Calculated properties

formula	symmetry	case	theory	remark	result	measured
ordered Ga0.375Al0.625N	P3m1	P3m1 order with 12% unlike pairs	SevenNet-0 (machine-learned potential)	-	E_form -1.1 eV atom⁻¹	-
Ni2Sr2GeO7	P21	-	r²SCAN	-	magnetization M 0.0 Bohr magnetons per atom	-
MoReSe4	-	sheet, -1% biaxial strain in its plane	GGA-PBEsol	-	WF 4.3 eV	-
HfSnSc2O6	R-3	at 3 GPa	GGA-PBEsol	-	effective mass of electrons 0.88 m0	-
MoTi	R-3m	-	GGA-PBE	-	E_form 0.2 eV atom⁻¹	-
Ca3Sr	Pm-3m	-	GGA-PBEsol	-	polycrystalline P-wave velocity 3.518 km/s; transverse wave speed cT in a polycrystalline solid 1.797 km/s; θD from the mean sound velocity 170.7 K	-
SnF2	P41212	started as P212121	DFT-LDA	doubtful: it includes the strain energy of another functional's geometry	relative total energy (P41212 phase taken as zero) 0.04 meV per atom	-
CoPdOS	R3m	-	GGA-PBEsol	-	unit cell dimension a 3.017 Å; c lattice constant 19.07 Å; ρ_calc 7.072 g/cm3; mean NN distance 2.016 Å; shortest O nearest-neighbour distance 1.980 Å; first-shell O bond distance (max.) 2.002 Å	-
ordered KSnAs0.5Sb0.5	P3m1	+1% uniaxial strain along [1-100]	DFT-LDA	-	calculated direct band gap 0.388 eV	-
alpha-KHF2	I4/mcm	+1.5% uniaxial strain along [110]	HSE06+D3(BJ)	-	calculated direct band gap 9.324 eV	-
ordered LiTa0.5Nb0.5O3	R-3	-1.5% biaxial strain in the (0001) plane	HSE06@PBE	-	calculated band gap Eg 4.8 eV	-
GaCuO2	Cmc21	at 2.5 GPa	GGA-PBEsol	-	unit cell dimension a 3.150 Å; b-axis lattice constant 5.830 Å; c lattice constant 9.748 Å; ρ_calc 6.132 g/cm3; mean NN distance 1.869 Å	GaCuO2 (R-3m) at ambient pressure: density 6.034 g/cm³ (X-ray)
BiPd2Sb	P-6m2	-	PET-OMAD-S (machine-learned potential)	-	cell volume per atom 21 Å³/atom	-
NiCo3Si8	Cmmm	-	DFT-LDA	-	unit cell dimension a 7.501 Å; b-axis lattice constant 10.59 Å; c lattice constant 3.738 Å; ρ_calc 5.146 g/cm3; mean NN distance 2.283 Å	-
Sn3ZrS8	-	2D form	GLLB-SC	-	calculated band gap Eg 1.9 eV	-
zinc-blende GeC	F-43m	+3.6% uniaxial strain along [111]	r²SCAN	-	static k value 11	-
Al3NP2	P3m1	on the lattice of Ga3NP2	GGA-PBE	without LO-TO splitting	highest Γ-point phonon frequency 643 cm⁻¹	-
Fe	Fm-3m	-	RPBE	doubtful	cell volume per atom 10 Å³/atom	Fe (Im-3m): volume 11.77 Å³/atom (300 K, diffraction)
cubic Rb2S	-	-3% biaxial strain in the (001) plane, other dimensions held	GGA-PBE	-	lowest optical-branch frequency at the BZ center (negative for an imaginary mode) 83.68 cm⁻¹; mean electronic dielectric constant ε∞ 3.218	-
rock salt PbTe	Fm-3m	-	GGA-PBEsol	-	ρ_calc 8.370 g/cm3; mean NN distance 3.214 Å; unit cell dimension a 6.429 Å; average distance from the Pb site to its 6 nearest neighbors 3.214 Å	density 8.16 g/cm³ (altaite, 293 K), a = 6.45 Å (286 K)
CuAl	R-3m	+1% biaxial strain in the (10-10) plane	DFT-LDA	doubtful	mean Fermi velocity ⟨vF⟩ 7.768 10⁵ m/s	-
CuNiV2Sc2	P4/mmm	on the lattice of Sc2V2NiAg	GGA-PBEsol	-	mean NN distance 2.714 Å; average distance from the Cu site to its 12 nearest neighbors 2.909 Å	-
BiAsSTe2	R3m	on the lattice of BiSbSTe2	r2SCAN+D3(BJ)	-	mean NN distance 2.925 Å; average distance from the As site to its 6 nearest neighbors 2.809 Å	-
beta-Sn3N4	P63/m	-	SevenNet-0 (machine-learned potential)	-	elastic stiffness coefficient c44 19.58 GPa; polycrystalline Poisson's ratio ν (Hill average) 0.373; Vickers hardness HV from an empirical formula 4.290 GPa; polycrystalline P-wave velocity 5.001 km/s; transverse wave speed cT in a polycrystalline solid 2.249 km/s; θD from the mean sound velocity 291.4 K	Sn3N4 (Fd-3m): nanoindentation hardness 13 GPa (polycrystal, load 0.003 N, nanoindentation)